DFT results

At the r2SCAN+rVV10 level, C<sub>14</sub>H<sub>20</sub>CoCuN<sub>4</sub>O<sub>12</sub> (10-2) (space group No. 2) (top layer a half-occupied layer of H<sub>2</sub>O<sub>2</sub>, then H, from the bulk band edges) shows a CBM depth below vacuum of 3.89 eV.
At the r2SCAN level, BaGe<sub>7</sub>P<sub>12</sub> (10-11) (space group No. 148) (top layer Ba, then Ge, from the bulk band edges) shows a CBM depth below vacuum of 2.24 eV.
According to r2SCAN+U, the (011) surface of Sr2Mn(PO4)(P2O7) (space group P21/c) (ending in SrO4 over O, from the bulk band edges) has a CBM depth below vacuum of 5.34 eV.
According to r2SCAN, chalcopyrite BeGeP<sub>2</sub> (001) (top layer a half-occupied layer of P, then BeGe, from the bulk band edges) has a CBM depth below vacuum of 4.58 eV.
According to HSE06, the (001) surface of Ba3Ca2Si2N6 (space group C2/c) (ending in Ba over N, from the bulk band edges) has a CBM depth below vacuum of -0.28 eV.
At the HSE06 level, Co<sub>4</sub>CuGaS<sub>8</sub> (100) (space group No. 216) (top layer a half-occupied layer of Cu, then 2 S, from the bulk band edges) shows a CBM depth below vacuum of 4.28 eV.
According to r2SCAN, Ni<sub>4</sub>Sb<sub>4</sub>Ti<sub>3</sub> (001) (space group No. 121) (top layer TiSb<sub>2</sub>, then 2 Ni, from the bulk band edges) has a CBM depth below vacuum of 4.18 eV.
At the HSE06 level, O<sub>5</sub>V<sub>2</sub> (001) (space group No. 12) (top layer O, then V, from the bulk band edges) shows a CBM depth below vacuum of 6.33 eV. Experiment gives O5V2 (Pmmn) an electron affinity of 6.46 eV.
According to r2SCAN, Al<sub>3</sub>B<sub>4</sub>EuO<sub>12</sub> (110) (space group No. 5) (top layer O, then O, B and EuO, from the bulk band edges) has a CBM depth below vacuum of 6.74 eV.
At the r2SCAN level, O<sub>8</sub>SiSn<sub>6</sub> (100) (space group No. 216) (top layer 2 O, then 4 Sn, from the bulk band edges) shows a CBM depth below vacuum of 4.18 eV.
At the HSE06 level, Br<sub>6</sub>CdRb<sub>4</sub> (11-20) (space group No. 167) (top layer 2 Rb, then 2 Br, from the bulk band edges) shows a CBM depth below vacuum of 1.81 eV.
At the HSE06 level, a (0001) slab of fluoralforsite (Ba<sub>5</sub>FO<sub>12</sub>P<sub>3</sub>) (top layer a half-occupied layer of Ba, then 3 O, from the bulk band edges) shows a CBM depth below vacuum of -0.87 eV.
At the HSE06 level, CuHfSe<sub>3</sub>Tl (010) (space group No. 63) (top layer a half-occupied layer of Tl, then 2 Se, from the bulk band edges) shows a CBM depth below vacuum of 2.98 eV.
At the r2SCAN level, pyrite FeS<sub>2</sub> (111) (top layer 3 S, then S, from the bulk band edges) shows a CBM depth below vacuum of 5.63 eV.
At the r2SCAN level, Ba<sub>4</sub>O<sub>10</sub>Ti<sub>3</sub> (120) (space group No. 42) (top layer a half-occupied layer of O, then BaO, Ti, a half-occupied layer of O, BaO, 2 O, Ti, a half-occupied layer of O and BaO, from the bulk band edges) shows a CBM depth below vacuum of 2.52 eV.
According to r2SCAN+rVV10, the (0001) surface of Mg3Sb2 (space group P-3m1) (ending in Mg over Sb, from the bulk band edges) has a CBM depth below vacuum of 2.96 eV. In the lab, Mg3Sb2 (P-3m1) shows an electron affinity of 3 eV.
According to r2SCAN, ordered Hf<sub>0.25</sub>Zr<sub>0.75</sub>O<sub>2</sub> (001) (space group No. 121) (top layer 2 O, then 2 Zr, from the bulk band edges) has a CBM depth below vacuum of 3.45 eV.
At the HSE06 level, BaCuO<sub>6</sub>Se<sub>2</sub> (100) (space group No. 15) (top layer O, then Se, from the bulk band edges) shows a CBM depth below vacuum of 2.88 eV.
According to r2SCAN, ordered Ga<sub>0.25</sub>Al<sub>0.75</sub>N (010) (space group No. 31) (top layer GaAlN<sub>2</sub>, then Al<sub>2</sub>N<sub>2</sub>, from the bulk band edges) has a CBM depth below vacuum of 2.04 eV.
According to HSE06, ordered CuIn<sub>0.5</sub>Ga<sub>0.5</sub>TeSe (110) (space group No. 5) (top layer Cu, then Se, from the bulk band edges) has a CBM depth below vacuum of 4.31 eV.
At the HSE06 level, AsCuNa<sub>2</sub> (310) (space group No. 63) (top layer As, then Na, from the bulk band edges) shows a CBM depth below vacuum of 2.53 eV.
At the HSE06 level, Ba<sub>3</sub>O<sub>9</sub>TiZr<sub>2</sub> (10-10) (space group No. 164) (top layer a half-occupied layer of O, then BaZrO, 2 O and BaZrO, from the bulk band edges) shows a CBM depth below vacuum of 3.07 eV.
At the r2SCAN level, half-Heusler PdSbSc (100) (top layer a half-occupied layer of Pd, then ScSb, from the bulk band edges) shows a CBM depth below vacuum of 3.50 eV.
According to HSE06, As<sub>6</sub>Hf<sub>4</sub>O<sub>24</sub>Sr (0001) (space group No. 148) (top layer Hf, then 3 O, from the bulk band edges) has a CBM depth below vacuum of 2.38 eV.
According to r2SCAN, AgAlSSe (11-1) (space group No. 9) (top layer Se, then Al, from the bulk band edges) has a CBM depth below vacuum of 4.11 eV.
According to r2SCAN+rVV10, the (0001) surface of W2MoSe6 (space group P3m1) (ending in Se over W, Se, Se, W, Se and Se, from the bulk band edges) has a CBM depth below vacuum of 3.98 eV.
At the r2SCAN+rVV10 level, C<sub>10</sub>H<sub>4</sub>O<sub>4</sub>Pb (100) (space group No. 2) (top layer PbO (out of PbCO<sub>3</sub>), then a half-occupied layer of H, C, O, CO<sub>2</sub> (out of PbCO<sub>3</sub>) and 2 C, from the bulk band edges) shows a CBM depth below vacuum of 2.94 eV.
At the HSE06 level, AsO<sub>4</sub>Rb<sub>3</sub> (011) (space group No. 62) (top layer Rb, then RbO, from the bulk band edges) shows a CBM depth below vacuum of 0.13 eV.
According to r2SCAN+rVV10, B1 PbTe (111) (top layer a half-occupied layer of Pb, then Te, from the bulk band edges) has a CBM depth below vacuum of 3.25 eV. In the lab, PbTe (Fm-3m) shows an electron affinity of 4.6 eV (photoemission).
At the r2SCAN level, the (001) surface of CuNbO3F (space group P-1) (ending in O over O and Cu, from the bulk band edges) shows a CBM depth below vacuum of 4.91 eV.
At the r2SCAN level, ordered CuGaTe<sub>0.5</sub>Se<sub>1.5</sub> (001) (space group No. 5) (top layer Cu, then Te, from the bulk band edges) shows a CBM depth below vacuum of 4.28 eV.
According to HSE06, C<sub>2</sub>La<sub>2</sub>N<sub>4</sub>O (100) (space group No. 15) (top layer N, then C, from the bulk band edges) has a CBM depth below vacuum of 2.71 eV.